crystal  symmetry  case  measured  theory  remark  result
Pt2Ti3Al5  P4/mmm  -  -  MACE-MPA-0 (machine-learned potential)  -  volume 15.5 Å³ per atom
cubic AgPd₂Mg  No. 216  -  -  DFT-LDA  -  calculated band gap 0.00 eV
RuNi3Co2  P3m1  -  -  DFT (PBEsol)  -  net moment 0.71 μB per atom
rutile tungsten(IV) oxide  -  -  WO2 (P21/c): volume 11.09 Å³/atom (diffraction)  OFR2  -  volume 11.0 Å³ per atom
tetragonal AlNi₁₂P₃  No. 123  -  -  HISS  -  volume 10.2 Å³ per atom
IrGa  Pnma  on the lattice of IrSi  -  r2SCAN meta-GGA  -  reflectance at 589 nm 49.95 %; refractive index at 589 nm 2.709; extinction coefficient at 589 nm 2.810; refractive index at 193 nm 2.010; extinction coefficient at 193 nm 1.746
C18H10Cl2O2S2  P-1  at 3 GPa  -  r2SCAN+D3(BJ)  doubtful  mean electron mass 4.51 electron masses
trigonal AlCuSc₂O₅  No. 156  on the lattice of Sc2CuGaO5  -  HSE06 hybrid DFT  -  calculated band gap 1.38 eV
copper(II) aluminate spinel  -  +1% uniaxial strain along [001]  unstrained CuAl2O4 (Fd-3m): volume 9.40 Å³/atom (diffraction)  r2SCAN meta-GGA  -  volume 9.4 Å³ per atom
monoclinic Mo₃TiSSe₇  No. 6  -  -  optB88-vdW  -  energy of formation -0.83 eV per atom
orthorhombic Co₄SiGe  No. 26  on the lattice of Ru4SiGe  -  HSE06 hybrid DFT  -  density of states within about 0.4 eV of the Fermi level 0.224 states/eV per atom; spin polarisation near the Fermi level 11.07 %; largest spin moment on one atom 1.966 μB
BiIn2FeO6  R3  -  -  r2SCANh  not the ground state  calculated band gap 2.33 eV